tetragonal IrBaGe3 (I4mm) was studied in PBE, where its mean atomic volume equals 21.8 Å³ per atom.

orthorhombic Mg2AsN3 (Cmc2_1) was studied in HSE06, where its mean atomic volume equals 11.9 Å³ per atom.

Within r2SCAN, tetragonal Mn4SrBaP4 (P4/mmm) is found to have a mean atomic volume of 20.5 Å³ per atom.

orthorhombic TeO2 (Ama2) was studied in r²SCAN+rVV10, where its mean atomic volume equals 15.2 Å³ per atom. Measurements on TeO2 (P41212) find a volume of 14.70 Å³/atom (diffraction).

Within PBE, cubic CrSeCl (P2_13) is found to have a mean atomic volume of 19.6 Å³ per atom.

cubic NiCl2 (Fd-3m) was studied in r²SCAN+rVV10, where its mean atomic volume equals 19.5 Å³ per atom. In the lab, NiCl2 (R-3m) shows a volume of 20.31 Å³/atom (diffraction).

Within r²SCAN+rVV10, orthorhombic CrOF (Pca2_1) is found to have a mean atomic volume of 10.2 Å³ per atom.

CuNi(OH)6 (P1) was studied in r²SCAN+U+rVV10, where its mean atomic volume equals 6.7 Å³ per atom.

Within r²SCAN+rVV10, Bi2Te3 (P63/mmc) (no spin) is found to have a mean atomic volume of 35.8 Å³ per atom. In the lab, Bi2Te3 (R-3m) shows a volume of 33.95 Å³/atom (diffraction).

CoB (I41/amd) was studied in PBE, where its mean atomic volume equals 7.8 Å³ per atom. Experiment gives CoB (Pnma) a volume of 7.86 Å³/atom (diffraction).

CaSiO3 (R-3) was studied in r2SCAN, where its mean atomic volume equals 13.3 Å³ per atom. When CaSiO3 (P-1) is measured, the volume is 13.23 Å³/atom (diffraction).

rhombohedral CrScO3 (R3c) was studied in r²SCAN+rVV10, where its mean atomic volume equals 10.4 Å³ per atom.

Within r²SCAN+rVV10, hexagonal NdO3H3 (P6_3/m) is found to have a mean atomic volume of 9.4 Å³ per atom.

hexagonal CuCsCl3 (P6_122) was studied in r²SCAN+rVV10, where its mean atomic volume equals 26.5 Å³ per atom. In the lab, it shows a volume of 26.94 Å³/atom (diffraction).

cubic TiThRa2O6 (Fm-3m) was studied in r²SCANh, where its mean atomic volume equals 15.8 Å³ per atom.

hexagonal In3Pd2Ti3 (P-62m) was studied in PBE, where its mean atomic volume equals 18.5 Å³ per atom.

Within PBE, trigonal Sn2Ti9B4S5 (P3m1) is found to have a mean atomic volume of 13.8 Å³ per atom.

Within r²SCAN+rVV10, Rb3AuTe (P63/m) is found to have a mean atomic volume of 40.9 Å³ per atom.

Within r2SCAN, trigonal SnNi2Hf2 (P3m1) is found to have a mean atomic volume of 17.8 Å³ per atom.

BeAlReO6 (P1) was studied in r²SCAN+rVV10, where its mean atomic volume equals 12.0 Å³ per atom.

Within r²SCAN+U, orthorhombic CoNaO2 (Pna2_1) is found to have a mean atomic volume of 12.6 Å³ per atom.

Within r2SCAN, monoclinic InCdAcO4 (C2/c) is found to have a mean atomic volume of 15.9 Å³ per atom.

monoclinic Fe4F13 (C2/m) was studied in r²SCAN+U, where its mean atomic volume equals 12.8 Å³ per atom.

trigonal Sn3Cu4Sc3 (P3m1) was studied in r2SCAN, where its mean atomic volume equals 18.4 Å³ per atom.

triclinic W2Ni3Li4O11 (P1) was studied in r²SCAN+U, where its mean atomic volume equals 9.8 Å³ per atom.

trigonal Ni5La2H8 (P321) was studied in PBEsol, where its mean atomic volume equals 9.9 Å³ per atom.

Within r²SCAN+U, rhombohedral MnCo3Li2O8 (R-3m) is found to have a mean atomic volume of 9.2 Å³ per atom.

orthorhombic NiTaSi (Pnma) was studied in PBE, where its mean atomic volume equals 13.5 Å³ per atom.

Within r2SCAN, Heusler AlTaRu2 (Fm-3m) is found to have a mean atomic volume of 14.5 Å³ per atom.

Within r2SCAN, cubic Ga4Ir5Co3Mn4 (P-43m) is found to have a mean atomic volume of 13.3 Å³ per atom.

trigonal ZrYN2Cl (P3m1) was studied in PBE, where its mean atomic volume equals 17.8 Å³ per atom.

Within r2SCAN, hexagonal CrBiSr3O3 (P6_3/m) is found to have a mean atomic volume of 21.5 Å³ per atom.